DFT results

| Crystal | Symmetry | System | Functional | Remark | Result | measured |
|---|---|---|---|---|---|---|
| monoclinic Sr4CdCuP2As2 | Pm | - | SCAN | - | average DOS within approximately ±0.2 eV of the Fermi level 0.380 states/eV per atom | - |
| ScInAl2N4 | P-4m2 | at 15 GPa | r²SCAN+rVV10 | - | average volume per atom 11.6 Å³/atom | - |
| Mg2Bi3As | C2 | - | DFT (LDA) | - | average volume per atom 29.5 Å³/atom | - |
| WSTe | R3m | - | HSE06@PBE | - | calculated Eg (direct) 2.014 eV | - |
| orthorhombic SnHgSe2 | Pmmn | - | rVV10 | doubtful | extinction coefficient κ (λ = 589 nm) 3.344 | - |
| monoclinic ordered CsAu3Se1.5S0.5 | Cm | - | DFT-PBEsol | - | average electron effective mass 0.39 m_0 | - |
| monoclinic In2Sn | C2/m | - | DFT-r2SCAN | doubtful | average DOS within approximately ±0.2 eV of the Fermi level 0.443 states/eV per atom | - |
| rhombohedral Zr2AuAl3 | R-3m | - | DFT-PBEsol | - | bulk modulus K 134 GPa | - |
| tetragonal Y4MgAg | P4/mmm | - | r²SCAN-L | - | average DOS within approximately ±0.2 eV of the Fermi level 1.647 states/eV per atom | - |
| chalcopyrite zinc germanium arsenide | - | +3.6% biaxial strain in the (001) plane | rVV10 | - | calculated energy band gap 0.00 eV | unstrained ZnGeAs2 (I-42d): band gap = 1.15 eV |
| tetragonal MgAs2 | I4122 | - | DFT-r2SCAN | - | average electron effective mass 0.16 m_0 | - |
| hexagonal MnAl2Si | P63/mmc | - | DFT-PBEsol | - | elastic stiffness c33 254.3 GPa; elastic stiffness c44 85.26 GPa; VRH Poisson's ratio 0.251; polycrystalline longitudinal sound velocity 7.980 km/s; speed of sound (shear waves, polycrystal) 4.601 km/s; θD from elastic constants 638.1 K | - |